Calculated properties

- WCo7 (Fm-3m), +1% biaxial strain in the (001) plane: r²SCAN volume 11.2 Å³ per atom
- Sm3InO (Pm-3m): GGA-PBEsol volume 23.5 Å³ per atom
- In2Fe5Cr (I4/mmm): r²SCAN (remark: doubtful) volume 14.5 Å³ per atom
- SnPAs2 (R3m): r2SCAN+rVV10 volume 22.8 Å³ per atom
- sodium manganese dioxide (P2/c): GGA-PBEsol volume 10.6 Å³ per atom [experimental value: NaMnO2 (C2/m): volume 10.70 Å³/atom (diffraction)]
- Al2Cu3Sr (P6/mmm): GGA-PBEsol volume 16.7 Å³ per atom
- Ag3Ir2Sc3 (P-62m): optB86b-vdW volume 18.2 Å³ per atom
- Au (Fm-3m), +2.4% uniaxial strain along [110]: GGA-PBEsol volume 17.0 Å³ per atom [experimental value: unstrained Au (Fm-3m): volume 16.96 Å³/atom (diffraction)]
- ZnAg2Cl4 (Fmm2): GGA-PBEsol volume 26.3 Å³ per atom
- TaNb3Co4P4 (Pm), at 6 GPa: r²SCAN volume 12.3 Å³ per atom
- CrTaZrC (P-6m2): GGA-PBEsol volume 14.1 Å³ per atom
- TiAu4 (I4/m): GGA-PBEsol volume 16.5 Å³ per atom
- HgPdCs2Br6 (I4/mmm): HSE volume 36.7 Å³ per atom
- MoNb10 (C2/m): PET-OMat-S (machine-learned potential) volume 18.0 Å³ per atom
- AgTl2Sb (Amm2): PET-MAD-S 1.6 (machine-learned potential) volume 29.3 Å³ per atom
- PbCoIrO6 (P-31m): GGA-PBEsol (remark: doubtful) volume 11.8 Å³ per atom